Within r2SCAN+rVV10, Sr3CaTe4 in Cmmm is found to have a volume of 35.8 A^3/atom.
Within r2SCAN+rVV10, AgAlP2S6 in C2, no. 5 is found to have a volume of 20.3 A^3/atom.
K2NaBP2 in C2/m was studied in r2SCAN+rVV10, where its volume equals 26.6 A^3/atom. Experiment gives it a volume of 27.16 Å³/atom (diffraction).
Within r2SCAN+U, Sr4Fe6O13 in Iba2, no. 45 is found to have a volume of 12.7 A^3/atom. Experimentally, it has a volume of 12.73 Å³/atom (diffraction).
Within r2SCAN, Sr2ZrO4 in Pbam, no. 55 is found to have a volume of 15.0 A^3/atom.
CuFe2(AsO4)2(OH)2 in P-1 was studied in r2SCAN+U, where its volume equals 11.0 A^3/atom.
Within r2SCAN+rVV10, Pt(SO4)2 (platinum(IV) sulfate) in C2/m, no. 12 is found to have a volume of 12.8 A^3/atom.
Within r2SCAN, Mg2BN2Cl in Pbca is found to have a volume of 14.2 A^3/atom. In the lab, it shows a volume of 14.26 Å³/atom (diffraction).
Within r2SCAN, LuY7O12 in I212121, no. 24 is found to have a volume of 14.8 A^3/atom.
Within r2SCAN, NiCN2 (nickel carbodiimide) in P63/mmc, no. 194 is found to have a volume of 9.8 A^3/atom. Measurements on it find a volume of 9.98 Å³/atom (293 K, diffraction).
Within r2SCAN, Zr5Sb3S in P63/mcm, no. 193 is found to have a volume of 21.0 A^3/atom.
Within r2SCAN, Zr8C4O in P-4m2 is found to have a volume of 15.8 A^3/atom.
Ba3CoSb2O9 in P63/mmc, no. 194 was studied in r2SCAN+U, where its volume equals 14.4 A^3/atom. Measurements on Ba3CoSb2O9 (P63/mmc) find a volume of 14.29 Å³/atom (diffraction).
Within r2SCAN, Zr3Cu in P4/mmm, no. 123 is found to have a volume of 20.2 A^3/atom.
Within r2SCAN, CuVF6 in P-1, no. 2 is found to have a volume of 12.1 A^3/atom.
Within r2SCAN+U, FeTi2O2(PO4)2 in P21/c, no. 14 is found to have a volume of 11.7 A^3/atom.